Simulation summary

When CrSeTe (P3m1) (shear strain of +0.75% between the [0001] and [11-20] directions) is calculated with rev-vdW-DF2, the magnetic moment per atom is 0.8 μB per atom.
We ran GGA-PBE on Ti2TaVSe8 (Cmm2) and found that its magnetic moment per atom is 0.1 μB per atom.
In experiments on Fe0.5Ni0.5 (alloy, Fm-3m), the saturation moment per atom is 1.69 μB (experimental value quoted from Swartzendruber et al.). We ran GGA-PBE on L10 NiFe (P4/mmm) and found that its magnetic moment per atom is 1.6 μB per atom.
We ran GGA-PBEsol on CuCo (R-3m) (remark: doubtful) and found that its magnetic moment per atom is 0.8 μB per atom.
We ran r2SCAN meta-GGA on MgTiCrO5 (P-1) and found that its magnetic moment per atom is 0.2 μB per atom.
We ran r2SCAN meta-GGA on GdFe4Al8 (I4/mmm) (-0.8% (001) biaxial strain) and found that its magnetic moment per atom is 1.1 μB per atom.
We ran RPBE on FeAl (Pm-3m) (+2% uniaxial deformation along [001], cell otherwise fixed) and found that its magnetic moment per atom is 0.4 μB per atom.
When Tl3FeF6 (Fm-3m) is calculated with r2SCAN meta-GGA, the magnetic moment per atom is 0.0 μB per atom.
When Mn3GaN (Pm-3m) is calculated with r2SCAN meta-GGA, the magnetic moment per atom is 1.7 μB per atom.
When K2Fe4Zn2O7 (P42/mnm) is calculated with r2SCAN meta-GGA, the magnetic moment per atom is 0.0 μB per atom.
We ran r2SCAN meta-GGA on KCoF3 (P4/mmm) (at 1.5 GPa) and found that its magnetic moment per atom is 0.0 μB per atom.
When CdCuAl4O8 (F-43m) (+2% biaxial strain in the (001) plane, other dimensions held) is calculated with vdW-DF, the magnetic moment per atom is 0.1 μB per atom.
When Fe2CoNi2 (I4mm) is calculated with AM05, the magnetic moment per atom is 1.5 μB per atom.
When Na3Cr6O13 (C2/m) is calculated with PBE+U, the magnetic moment per atom is 0.6 μB per atom.
When rock-salt CrN (Fm-3m) is calculated with LAK (remark: not the ground state), the magnetic moment per atom is 1.4 μB per atom.
When Cu2V2O7 (C2/m) (shear strain of +2.25% between the [100] and [010] directions) is calculated with PBE+U, the magnetic moment per atom is 0.0 μB per atom.
When K2CrO3 (Cmce) is calculated with r2SCAN meta-GGA, the magnetic moment per atom is 0.0 μB per atom.
When MnFeCo2Ni4 (Pmm2) (uniaxial strain ∥ [100]: -1%) is calculated with GGA-PBEsol, the magnetic moment per atom is 1.4 μB per atom.
Measurements on unstrained Fe (Im-3m) find a saturation moment per atom of 2.2 μB (bulk). When Fe (Fm-3m) (+4.5% (110) biaxial strain) is calculated with r2SCAN meta-GGA, the magnetic moment per atom is 2.6 μB per atom.
We ran GGA-PBE on La2TiGaO6 (P4/mmm) (under 5 GPa pressure) and found that its magnetic moment per atom is 0.1 μB per atom.
We ran MS2 on Co3Pb2 (R-3m) and found that its magnetic moment per atom is 0.9 μB per atom.
When IrCo (R-3m) is calculated with SCAN, the magnetic moment per atom is 0.0 μB per atom.
When Nb2WCrN4 (Amm2) (+2% biaxial strain in the (001) plane, other dimensions held) is calculated with GGA-PBEsol, the magnetic moment per atom is 0.2 μB per atom.
We ran PBE+U on Ca4ZrCr3O12 (Cmmm) and found that its magnetic moment per atom is 0.3 μB per atom.